Simulation summary

| Crystal | Symmetry | Case | Method | Remark | Result | experimental value |
|---|---|---|---|---|---|---|
| PtNi5 | P-3m1 | - | PBE | - | net magnetization 0.58 μ_B/atom | - |
| InGa2Al3N6 | P31m, trigonal | - | r2SCAN | - | unit cell dimension a 5.545 Å; lattice parameter c 5.188 Å; ρ 5.039 g/cm3; mean distance to the closest neighbouring atom 1.921 Å | - |
| Ge5Si | Imm2, orthorhombic | under uniaxial strain of -1% in the [100] direction | Tersoff (force field) | - | average volume per atom 22.0 Å³/atom | - |
| GaSe | - | sheet | PBEsol | - | calculated energy band gap 2.10 eV | - |
| Li2CdFeO3 | P42/mnm | - | PBE+U | - | largest local spin magnetic moment μ_spin 3.740 μB | - |
| FeSbS2Te2 | P-6m2, hexagonal | - | r2SCAN | - | DOS within ~0.2 eV of E_F 0.571 states/eV per atom; near-E_F spin polarization 6.36 %; largest local spin magnetic moment μ_spin 2.117 μB | - |
| cubic BAs | F-43m, cubic | (001) plane strained biaxially by -1.6% | PBE | - | average volume per atom 13.7 Å³/atom | unstrained BAs (F-43m): volume 13.63 Å³/atom (diffraction) |
| Ga5AlN6 | R3, rhombohedral | - | GFN1-xTB (tight binding) | without LO-TO splitting | highest optical phonon frequency at Γ 500 cm⁻¹ | - |
| TaAs | Fm-3m, cubic | - | PBE | - | DOS within ~0.2 eV of E_F 0.828 states/eV per atom; G_VRH 43.87 GPa; Hill-averaged Young's modulus 120.4 GPa; structural energy difference relative to the I41md form 567.8 meV/atom; VRH Poisson's ratio 0.372 | - |
| TiMo | Cmmm, orthorhombic | - | PBEsol | - | average volume per atom 15.5 Å³/atom | - |
| CoRu3 | R-3m, rhombohedral | lattice fixed to that of CoCu3 | PBE | - | calculated energy band gap 0.00 eV | - |
| ordered CdSe0.5Te0.5 | P3m1, trigonal | - | r2SCAN | - | enthalpy of formation -0.64 eV/atom | - |